DFT results

DD-RSH-CAM with spin-orbit coupling gives cubic ordered Mg0.75Cd0.25Te (P-43m, #215) a computed difference between the lowest direct and fundamental band gaps (E_dir − Eg) in DD-RSH-CAM of 0.00 eV.

r²SCAN+rVV10 predicts that tetragonal In2BiSb (I-42d, #122) has a spectral bandwidth of optical hyperbolicity of 0.00 eV, a chroma in the L*a*b* color space of 4, a lightness L* of 68, a color coordinate a* of 4, a CIELAB b* of 2 and a solar absorptance of a flat surface of 57 %.

r²SCAN, of the electrons alone, at long wavelengths predicts that tetragonal thorium nitride chloride (P4/nmm, #129) has a birefringence of 0.188 and an index of refraction of 2.334.

r²SCAN+rVV10 gives tetragonal vanadium monotelluride (P4/nmm, #129) a max. atomic moment of 1.74 μB, a spontaneous magnetization of 0.00 T and a ferromagnetic stabilization energy relative to the lowest competing magnetic order of -114 meV per magnetic atom.

r²SCAN predicts that a tetragonal ordered ZrIn0.8Al0.2(310) slab (P4/m, #83) has a surface formation energy of 1.34 J/m2.

Boltzmann equation in r²SCAN gives sphalerite (zinc monosulfide) a relative coherence contribution to the lattice thermal conductivity at 300 K (BTE, r2SCAN) of 1.08 %, an anisotropy factor κ_lat(max)/κ_lat(min) at T = 300 K from the BTE with the r2SCAN meta-GGA of 1.00, a worst-direction phonon thermal conductivity kph at 300 K (Boltzmann transport, r2SCAN) of 36.04 W/(m K), a r2SCAN BTE mode-averaged phonon linewidth normalized by frequency at 300 K of 1.78 %, a direction-averaged lattice contribution to the thermal conductivity at 300 K from Boltzmann transport theory at the r2SCAN level of 36.04 W/(m K) and an average lattice thermal conductivity at 300 K for a grain size of 20 nm (r2SCAN) of 4.53 W/(m K). As measured, ZnS (F-43m) has a thermal conductivity of 27.2 W/(m K) (298 K, multispectral-grade CVD).

r²SCAN predicts that Ta2Au (Fmmm) has a crystal density of 17.61 g/cm^3, an E_compound − E_competing phases of 32 meV/atom, a cohesive energy of 6.56 eV per atom and a DOS at the Fermi level of 0.56 per eV per atom.

r²SCAN predicts that a Heusler ScCu2Al(110) slab has a surface formation energy of 1.60 J/m2.

r²SCAN gives tetragonal Ti2Cu3 (I4/mmm, #139) a crystal density of 6.97 g/cm^3, an E_compound − E_competing phases of 40 meV/atom, a cohesive energy of 4.31 eV per atom and a DOS at the Fermi level of 0.53 per eV per atom.

r²SCAN gives an orthorhombic MnPt5(151) slab (Cmmm, #65) a work function Φ of 5.22 eV.

HSE predicts that trigonal Mg3BiSb (P3m1, #156) has an average volume per atom of 26.9 Å^3/atom.

r²SCAN gives monoclinic ScTi4N6 (C2/m, #12) an E_f of -1.78 eV per atom.

r²SCAN+rVV10 predicts that AlOF (Pnma) has an average volume per atom of 10.2 Å^3/atom.

HSE predicts that trigonal BiAlTeO6 (P312, #149) has a computed bandgap energy of 3.99 eV.

r²SCAN predicts that Sc10Ga3Sb3 (P-62m) (remark: the magnetic order is undecided) has a net magnetization of 0.05 μB/atom.

r²SCAN+rVV10 predicts that GdRuGa3 (Pm-3m) has an E_f of -0.62 eV per atom.

MPB, on r²SCAN with the gap of HSE06 predicts that monoclinic tungstia (P21/c, #14) has a shortest wavelength with anomalous dispersion in a waveguide of 719 nm.

r²SCAN gives monoclinic magnesium metaborate (C2/c, #15) an E_f of -2.72 eV per atom.

isotropic Eliashberg theory in r²SCAN predicts that A15 Mo3Ge (Pm-3n, #223) has an isotropic Eliashberg Tc (r2SCAN, SOC-corrected where applicable) of 1.2 K.

r²SCAN gives a hexagonal LaCo2Ga9(30-31) slab (P6/mmm, #191) (no spin) a surface formation energy of 1.02 J/m2.

r²SCAN gives an orthorhombic Zr3GaC(023) slab (Cmcm, #63) a surface formation energy of 2.00 J/m2.

r²SCAN gives orthorhombic Ba2ZnS3 (Pnma, #62) a net magnetization of 0.00 μB/atom.

r²SCAN gives HfTiO4 (P21212) an E_f of -3.52 eV per atom. Experiment gives HfTiO4 (orthorhombic alpha-PbO2 type, disordered, Pbcn) a formation enthalpy of -2034 kJ/mol (powder, 298 K, oxide-melt solution calorimetry with tabulated oxide enthalpies).

HSE predicts that orthorhombic perchlorate of potash has a computed minimum direct band gap of 8.04 eV. In the lab, it shows a band gap of 6.0 eV (approximate value).